## WNi12Sn2Te2 (space group Amm2)
DFT-PBEsol results
bulk modulus: 89 GPa

## TiNbTe4 (space group P21/m)
r2SCAN+D4 results
bulk modulus: 31 GPa

## monoclinic KGd(CO3)2 (space group C2/c, no. 15)
hybrid DFT (HSE06) results
calculated least direct gap: 5.70 eV

## tetragonal LaAgAlTaO6 (space group P4/nmm, no. 129)
DFT (r2SCAN) results
electronic permittivity by r2SCAN: 4.73

## orthorhombic CsPt2Te3(102) surface (space group Pmmn, no. 59)
r2SCAN+rVV10 results
work function: 3.1 eV

## Pt5ZnSe (space group P4/mmm)
DFT (r2SCAN) results
magnetic moment: 0.0 μB/atom

## monoclinic MgSc7In8Te16 (space group C2/m, no. 12)
r2SCAN+rVV10 results
volume: 30 Å³/atom

## tetragonal terbium pyrogermanate
DFT (r2SCAN) results
density: 6.57 g/cm³
energy above competing phases: -41 meV/atom

## hexagonal Ti2AlB6 (space group P6/mmm, no. 191), element: Al
DFT (r2SCAN) results
surface energy of the lowest termination of the easiest face: 1.32 J/m²
work function of the lowest termination of the easiest face: 4.54 eV
share of Al in the easiest face as seen from above: 98 %

## trigonal Cu3Mg8SbO12 (space group P-31m, no. 162)
DFT (r2SCAN) results
formation energy: -2.3 eV/atom

## cubic TiNi12Si3 (space group Im-3m, no. 229)
DFT (r2SCAN) results
spin polarisation of the current, negative for the minority spin: 0.00 %
lowest plasma frequency of any direction: 2.41 eV
highest plasma frequency of any direction: 2.41 eV
resistivity times mean free path: 25.3 10⁻¹⁶ Ω m²
resistivity times mean free path, along the best axis: 25.3 10⁻¹⁶ Ω m²
resistivity times mean free path, along the worst axis: 25.3 10⁻¹⁶ Ω m²

## HfTiO4 (space group P21/c)
DFT (r2SCAN) results
volume: 11 Å³/atom

## orthorhombic Sc4ZrN5 (space group Immm, no. 71)
r2SCAN+rVV10 results
formation energy: -2.2 eV/atom

## monoclinic ScNbO4 (scandium niobate) (space group C2/m, no. 12)
hybrid DFT (HSE06) results
calculated band gap: 4.8 eV
observed: ScNbO4 (P2/c): optical gap 4.8 eV (from a fit with excitons, not a Tauc plot, at room temperature, by diffuse reflectance, on a powder)

## cubic MoO3 (molybdenum(VI) oxide) (space group I23, no. 197)
r2SCAN+U results
magnetic moment: 0.0 μB/atom

## monoclinic ScHf8N11 (space group Cm, no. 8)
DFT (r2SCAN) results
density: 11.31 g/cm³
energy above competing phases: 35 meV/atom
cohesive energy: 7.27 eV/atom
states at Fermi level: 0.16 per eV per atom

## cubic Ca3ZnO (space group Pm-3m, no. 221)
DFT-PBEsol results
density: 3.09 g/cm³
energy above competing phases: 56 meV/atom
states at Fermi level: 0.63 per eV per atom

## orthorhombic LiBaYS3 (space group Cmcm, no. 63)
DFT (r2SCAN) results
volume: 24 Å³/atom

## orthorhombic MgAl2O4 (magnesium aluminate) (space group Cmcm, no. 63), N incorporated on the O sublattice
r2SCAN, against HSE06's band edges results
defect's donor level, below the conduction-band bottom: 6.74 eV
depth of N's deepest level: 2.43 eV
defect's acceptor level, above the valence-band top: 2.43 eV

## La4BiAs3 (space group I4/mmm), (100) surface
DFT (r2SCAN) results
remark: on (100), N next to La, H to As
energy of NH3's fragments side by side in r2SCAN: 0.44 eV

## hexagonal Na2W6N9 (space group P-62m, no. 189)
DFT (r2SCAN) results
calculated band gap: 0.0 eV

## pyrophanite (manganese titanate)
hybrid DFT (HSE06) results
magnetic moment: 0.0 μB/atom

## rhombohedral Zr2Ir3AlGe (space group R3m, no. 160)
DFT-PBEsol results
volume: 17 Å³/atom

## tetragonal Ti2ZnBi (space group P4/mmm, no. 123)
DFT (r2SCAN) results
magnetic moment: 0.0 μB/atom

## tetragonal BeHgSi2As4(101) surface (space group I-4, no. 82)
r2SCAN+rVV10 results
remark: may be polar
surface energy: 1.0 J/m2

## monoclinic Hf5C4Bi3 (space group C2/m, no. 12)
DFT (r2SCAN) results
largest atomic moment: 0.23 μB
magnetisation: 0.00 T
size of the spin polarisation at Fermi level: 0.00 %

## rhombohedral bismuth
r2SCAN+rVV10 results
calculated band gap: 0.0 eV
observed: smallest direct gap 0.01 eV (semimetal, gap at L point, approximate)

## tetragonal CsZr3Te2 (space group P4/nmm, no. 129)
rev-vdW-DF2 results
volume: 37 Å³/atom

## tetragonal Ti3Re2O10 (space group P4_2/mnm, no. 136)
r2SCAN+U results
bulk modulus: 244 GPa

## rhombohedral Ni2IrPt (space group R-3m, no. 166)
DFT (r2SCAN) results
formation energy: 0.0 eV/atom

## triclinic TaMo5HTe8(100) surface (space group P-1, no. 2)
DFT (r2SCAN) results
surface energy: 0.3 J/m2

## T2-MgAl2C2
r2SCAN+rVV10 results
magnetic moment: 0.0 μB/atom